DFT results

1. vysotskite (PdS) [P42/m]: DFT-r2SCAN lattice parameter a 6.478 Å, c 6.631 Å; vs observed: a = 6.43, c = 6.63 Å (tetragonal)
2. titanium tin carbide MAX phase [P6_3/mmc, #194]: PBE0 cell volume per atom 14.7 Å^3/atom
3. rhenium tetraboride [P6_3/mmc, #194]: rev-vdW-DF2 bulk modulus 313 GPa
4. CuCd(SeO3)2 [P21/c]: r2SCAN+D4 lattice parameter a 7.483 Å, b-axis lattice constant 10.348 Å, c 7.238 Å, β angle 93.66 deg
5. Fe2P-type dinickel phosphide: DFT-HSE06 Ni spin moment 0.00 μB
6. cubic rubidium hexabromotellurate, structure relaxed with r2SCAN+rVV10: G₀W₀@HSE06 calculated band-gap energy 3.42 eV; vs observed: band gap 2.19 eV (experimental optical value tabulated in a review)
7. B1 lithium chloride: DFT-HSE06 calculated minimum direct band gap 7.76 eV; vs observed: band gap 9.5 eV (approximate, exciton absorption not clearly separated, optical absorption)
8. chromia [R-3c, #167]: r2SCAN+D4, with HSE06's ε∞ low-frequency dielectric constant 10.2; vs observed: static permittivity 12 (corundum, at about 2 MHz)
9. scandium aluminate perovskite: revTPSS c33 385 GPa, c44 122 GPa, c66 161 GPa
10. inverse spinel NiFe2O4 [Imma]: r2SCAN+D4 (remark: the highest polar mode's) ν_TO(Γ) 656 cm-1
11. VCo3 [P63/mmc]: DFT-r2SCAN cohesive energy E_coh 4.73 eV atom⁻¹
12. barium orthotitanate [P2_1/c, #14]: r2SCAN+D4 cell volume per atom 17.6 Å^3/atom; vs observed: volume 17.65 Å³/atom (diffraction)
13. YCu2 intermetallic [Imma, #74]: PBE+D3 c33 135 GPa, c44 18.2 GPa, c66 17.7 GPa
14. pyrochlore yttrium dititanate [Fd-3m, #227]: HSEsol top Γ-point phonon frequency ν_max with the long-range dipole-dipole (LO-TO) correction 816 cm-1
15. beryllium [P6_3/mmc, #194]: r2SCANh (remark: without LO-TO splitting) highest optical phonon frequency at Γ 720 cm-1
16. Ba5In4Te4S7 [Imm2], on the r2SCAN+rVV10 structure: DD-RSH-CAM with spin-orbit coupling calculated minimum direct band gap 2.43 eV; vs observed: band gap 2.13 eV (optical absorption edge)
17. barium copper sulfur fluoride [P4/nmm, #129], with r2SCAN cell and atomic positions: CAM-B3LYP calculated minimum direct band gap 5.64 eV; vs observed: band gap 3.2 eV (optical measurement)
18. double perovskite TaAlCa2O6: revPBE low-frequency dielectric constant 26.3; vs observed: Ca(Al0.5Ta0.5)O3 (alloy, perovskite, P21/c): static permittivity 20 (ceramic, microwave frequency)
19. alpha-indium(I) chloride: DFT-r2SCAN ΔH_f -0.98 eV atom⁻¹; vs observed: formation enthalpy -186.3 kJ/mol, or -0.9654 eV/atom (298 K)
20. Co2Al5 intermetallic [P6_3/mmc, #194]: r2SCANh cell volume per atom 13.3 Å^3/atom; vs observed: volume 13.67 Å³/atom (diffraction)
21. hcp dysprosium [P6_3/mmc, #194]: DFT (LDA) longitudinal sound velocity 2.93 km/s, S-wave velocity V_S 1.66 km/s, Debye temperature 180 K; vs observed: longitudinal speed of sound 2960 m/s (hcp, 293 K), transverse speed of sound 1.7 km/s, Debye temperature 158 K (hcp, calorimetric)
22. rutile cobalt(II) fluoride: optB86b-vdW lattice parameter a 4.675 Å, c 3.198 Å; vs observed: a = 4.695, c = 3.18 Å (diffraction)
23. Na2ZnGe2Se6 [I4/mcm]: rVV10 ΔH_f -0.58 eV atom⁻¹
24. dolerophanite (copper oxysulfate): vdW-DF-cx ΔH_f -0.95 eV atom⁻¹; vs observed: formation enthalpy -223.8 kcal/mol, or -1.213 eV/atom (single crystal, 298 K)